In$_{7}$PAs$_{5}$Sb (R3m) | PET-OMAD-S (machine-learned potential) | bulk modulus: 53 GPa
ZrSSe (P3m1) | LDA | bulk modulus: 39 GPa
Mg$_{2}$HfSiO$_{6}$ (R3) | PBE | bulk modulus: 152 GPa
Ge$_{7}$C (P3m1) | PET-MAD-S 1.6 (machine-learned potential) | bulk modulus: 77 GPa
SnSi7 (P-4m2), on the lattice of GeSi7 | r2SCAN | bulk modulus: 113 GPa
cubic Li$_{3}$Bi | SCAN (remark: doubtful: the result may have an error that comes from the set-up or the analysis) | bulk modulus: 33 GPa
MoFeIn (I4mm) | PET-OMat-S (machine-learned potential) | bulk modulus: 133 GPa
PbHgTe$_{2}$ (R-3m) | PBE | bulk modulus: 42 GPa
HgZn$_{3}$Te$_{4}$ (P3m1) | PBEsol | bulk modulus: 47 GPa
Cu3Au-type ScIr$_{3}$ | r2SCAN | bulk modulus: 265 GPa
Mo$_{4}$S$_{4}$SeTe$_{3}$ (Pm) | PET-OMat-S+D3(BJ) (machine-learned potential) | bulk modulus: 51 GPa
Ti$_{3}$TaSi$_{4}$ (Pmmm) | MACE-MPA-0 (machine-learned potential) | bulk modulus: 148 GPa
Ca$_{3}$SrS (Pm-3m) | PBE | bulk modulus: 26 GPa
AlSc2N3 (I4/mmm) | PET-MAD-S 1.6 (machine-learned potential) | bulk modulus: 201 GPa
Ru$_{4}$Pt (P-3m1) | PET-OMat-S (machine-learned potential) | bulk modulus: 280 GPa
bcc Ta | PBE | bulk modulus: 198 GPa [experiment: bulk modulus = 200 GPa (bcc)]
Mg2ZrTiO6 (P4/mmm) | SevenNet-0 (machine-learned potential) | bulk modulus: 175 GPa
Pd3Fe (Pm-3m), on the lattice of Ni3Fe | PBE | bulk modulus: 587 GPa [experiment: Pd3Fe (atomically ordered cubic (Cu3Au type), Pm-3m): bulk modulus = 188 GPa (single crystal, high-pressure single-crystal neutron diffraction)]
NaCsGeBr$_{6}$ (F-43m) | PBEsol | bulk modulus: 14 GPa
BaTiSe$_{3}$ (Amm2) | MACE-MPA-0 (machine-learned potential) | bulk modulus: 39 GPa
Sc$_{2}$TlBi$_{3}$ (P-6m2) | PET-OMat-S (machine-learned potential) | bulk modulus: 33 GPa
rock-salt InN (Fm-3m) | PBE | bulk modulus: 160 GPa [experiment: bulk modulus = 170 GPa (rocksalt)]
InAl$_{3}$O$_{6}$ (Cm) | MACE-MPA-0 (machine-learned potential) | bulk modulus: 161 GPa
Co$_{3}$Ni$_{4}$Cu (P3m1) | EAM (force field) | bulk modulus: 162 GPa
W$_{3}$MoGeSi$_{7}$ (Cm) | PET-MAD-S 1.6 (machine-learned potential) | bulk modulus: 196 GPa
Mn$_{2}$SiMoO$_{7}$ (Cm) | PET-OMat-S (machine-learned potential) | bulk modulus: 98 GPa
Cd$_{2}$SeTe (P-4m2) | PBE+D3(BJ) | bulk modulus: 46 GPa
La$_{2}$I$_{3}$Br$_{3}$ (P-6) | PBEsol | bulk modulus: 28 GPa
Ni$_{5}$Te$_{8}$ (P-3m1) | PET-OMat-S (machine-learned potential) | bulk modulus: 60 GPa
Ni$_{2}$TaSi (P4mm) | PBE | bulk modulus: 197 GPa
InY3Al2N6 (P3m1) | PET-MAD-S 1.6 (machine-learned potential) | bulk modulus: 136 GPa
SnSb$_{7}$ (R3m) | PBE | bulk modulus: 32 GPa